First-principles data

- K2Li2GeS4 in P2/c, monoclinic: DFT-HSE06 calculated band gap 3.93 eV
- ZnInGaS4 in R3m, rhombohedral: DD-RSH-CAM with spin-orbit coupling calculated band gap 1.17 eV
- RuSiP3 in P-1, triclinic: DFT-HSE06 calculated band gap 1.50 eV
- Cu2CdSiSe4 in I-4: HSEsol calculated band gap 1.71 eV
- TlBe2(BO3)F2 in R32: DFT-HSE06 calculated band gap 5.44 eV
- IrTeI in P21/c: DFT-HSE06 calculated band gap 0.98 eV
- Ca4Ga6O13 in I-43m, cubic: DFT-r2SCAN calculated band gap 3.73 eV
- Rb2LaNb2O7Cl in P4/mmm, tetragonal: DFT-HSE06 calculated band gap 2.90 eV
- Te2SO7 in Pmn21, orthorhombic: an optimally tuned hybrid with spin-orbit coupling calculated band gap 5.49 eV
- CsRbLu2O4 in P2/c, monoclinic: DFT-HSE06 calculated band gap 4.38 eV
- SbCCl9 in R3, rhombohedral: r2SCAN+D4 calculated band gap 1.60 eV
- hieratite (potassium fluorosilicate): r2SCAN0 calculated band gap 11.36 eV; vs lab value: optical gap = 9.6 eV (powder, 7.3 K, exciton peak in synchrotron VUV luminescence excitation spectrum)
- Li3Ni2RuO6 in C2/m, monoclinic: DFT-HSE06 calculated band gap 2.04 eV
- double perovskite Cs2NaCeCl6: DFT-r2SCAN calculated band gap 1.20 eV; vs lab value: Cs2NaCeCl6 (Fm-3m): optical gap = 3.52 eV (nanostructure, UV-vis absorption)
- RbLiI2 in I-42d, tetragonal: DFT-HSE06 calculated band gap 4.37 eV
- KBr2 in I4/mmm, tetragonal: DFT-HSE06 calculated band gap 2.60 eV
- Tl2SnBr6 in Fm-3m, cubic: DFT-HSE06 calculated band gap 2.06 eV
- K2Nb3Tc3Te6 in P-6, hexagonal: DFT-HSE06 calculated band gap 0.99 eV
- BaAlSi5O2N7 in P1, triclinic: DFT-r2SCAN calculated band gap 4.48 eV
- KAl2F7 in I4/mmm, tetragonal: DFT-HSE06 calculated band gap 7.32 eV
- RbErBeO3 in P63/mmc, hexagonal: DFT-r2SCAN (remark: 4f levels left out) calculated band gap 3.90 eV
- Cs2P3 in Fmmm, orthorhombic: HSEsol calculated band gap 1.38 eV
- GaAlPoTe4 in I-4, tetragonal: HSE06 with spin-orbit coupling calculated band gap 1.45 eV
- cupric chloride (CuCl2) in Cc, monoclinic: DFT-r2SCAN calculated band gap 0.99 eV
- CaLa2ZrO6 in R3, rhombohedral: DD-r2SCANH with spin-orbit coupling calculated band gap 6.96 eV
- LiAlZr2S6 in P-31m: DFT-HSE06 calculated band gap 1.68 eV
- RhSeI in F-43m, cubic: DFT-r2SCAN calculated band gap 1.11 eV
- Cs2AgCuF8 in Immm, orthorhombic: DFT-HSE06 calculated band gap 3.65 eV
- CaCdGe in P63mc, hexagonal: DFT-PBE calculated band gap 0.00 eV
- KSi2As3 in C2/m: DFT-r2SCAN calculated band gap 1.04 eV
- Na2CuP in P63/mmc: DFT-r2SCAN calculated band gap 0.08 eV
- AgScP2Se6 in P-31c, start: r²SCAN: GW (G0W0@r2SCAN) calculated band gap 2.66 eV